Simulation summary

With MACE-MPA-0 (machine-learned potential), we obtain for rhombohedral Pt2Co3Cu3 in #166 (1 + 1 superlattice) a volume per atom of 12.6 A^3/atom.

With PET-MAD-S 1.6 (machine-learned potential), we obtain for hexagonal AlAg in #187 (3 + 3 superlattice) a volume per atom of 16.7 A^3/atom. Measurements on AlAg (R-3m) find a volume of 17.18 Å³/atom (diffraction).

Calculations on CaRhSi in P4/nmm with SG4 yield a volume per atom of 19.2 A^3/atom.

With PBEsol, we obtain for tetragonal ZrPtCuIn in #131 a volume per atom of 17.0 A^3/atom.

Calculations on hexagonal AuB2 in #191 with AM05 yield a volume per atom of 10.7 A^3/atom. Experiment gives it a volume of 10.02 Å³/atom (diffraction).

Calculations on IrSn4 in Ccce with r²SCAN yield a volume per atom of 23.1 A^3/atom. As measured, IrSn4 (I41/acd) has a volume of 22.66 Å³/atom (diffraction).

With r²SCAN, we obtain for hexagonal LuCuSi in #194 a volume per atom of 17.4 A^3/atom. As measured, it has a volume of 17.33 Å³/atom (diffraction).

Calculations on monoclinic CsKCAs2 in #12 (4 + 4 superlattice) with r²SCAN+D3(BJ) yield a volume per atom of 35.4 A^3/atom.

Calculations on Nb5Ag in Cmmm with r²SCAN yield a volume per atom of 17.8 A^3/atom.

With PBEsol, we obtain for Sc3Ru2Co in Cmmm a volume per atom of 15.4 A^3/atom.

With PBEsol, we obtain for cubic Ti2RuIr in #225 a volume per atom of 14.3 A^3/atom.

Calculations on tetragonal K2ZnCdF6 in #123 (2 + 2 superlattice) with SevenNet-0 (machine-learned potential) yield a volume per atom of 16.1 A^3/atom.

Calculations on Cs2SnGeI6 in Fm-3m (1 + 1 superlattice) with PBEsol yield a volume per atom of 42.9 A^3/atom.

With LAK, we obtain for In4SbAs2P in Cm (1 + 1 superlattice) a volume per atom of 30.9 A^3/atom.

With HSE06, we obtain for cubic LiCoIrSi in #216 (1 + 1 superlattice) a volume per atom of 10.9 A^3/atom.

With PET-OMat-S (machine-learned potential), we obtain for L12 MnNi3 a volume per atom of 11.2 A^3/atom. As measured, it has a volume of 11.60 Å³/atom (diffraction).

Calculations on hexagonal Hf6FeSe2 in #189 with HSE06 yield a volume per atom of 18.6 A^3/atom.

Calculations on RhAuCd2In2 in P4mm (3 + 3 superlattice) with r²SCAN yield a volume per atom of 22.1 A^3/atom.

With BEEF-vdW, we obtain for monoclinic Co2TeSeS2 in #4 (2 + 2 superlattice) (remark: doubtful: the cells may be in different spin or electronic states, so their differences needn't come from the stated change) a volume per atom of 17.2 A^3/atom.

With LDA, we obtain for cubic Fe6AlCd in #200 (1 + 1 superlattice) a volume per atom of 11.9 A^3/atom.

With r²SCAN, we obtain for tetragonal ZnIn2GeAs2P2 in #113 (2 + 2 superlattice) a volume per atom of 24.1 A^3/atom.

With HSE06, we obtain for tetragonal TaSbRh6 in #123 (1 + 1 superlattice) a volume per atom of 14.6 A^3/atom.

With PBEsol, we obtain for monoclinic BaSrCoGe in #6 (1 + 1 superlattice) a volume per atom of 31.5 A^3/atom.

Calculations on tetragonal Zr8NiPtAl2 in #89 with SevenNet-l3i5 (machine-learned potential) yield a volume per atom of 20.4 A^3/atom.

With PBEsol, we obtain for BiSbTe2Se2 in Cm (1 + 1 superlattice) a volume per atom of 32.1 A^3/atom.

With r²SCAN, we obtain for orthorhombic MoWCr2Ni2 in #44 (1 + 1 superlattice) a volume per atom of 12.4 A^3/atom.

Calculations on orthorhombic ordered Hf0.5Ti0.5Ir in #51 (2 + 2 superlattice) with r²SCAN yield a volume per atom of 16.1 A^3/atom.

Calculations on Zr4RhAg in Cmmm with r²SCAN yield a volume per atom of 20.2 A^3/atom.

Calculations on triclinic Zr2Ta2Pt4SiGe3 in #1 (2 + 2 superlattice) with r²SCAN yield a volume per atom of 16.3 A^3/atom.

With PET-OMat-S (machine-learned potential), we obtain for tetragonal RhCu3 in #139 a volume per atom of 12.5 A^3/atom.

Calculations on cubic AuSn2 in #225 with r²SCAN yield a volume per atom of 25.3 A^3/atom. Experiment gives AuSn2 (Pbca) a volume of 23.72 Å³/atom (diffraction).

With MEAM (force field), we obtain for orthorhombic Fe2CoNi in #47 (remark: doubtful: it relaxed to a cell whose proportions differ from the given one's by over 8%) a volume per atom of 11.5 A^3/atom.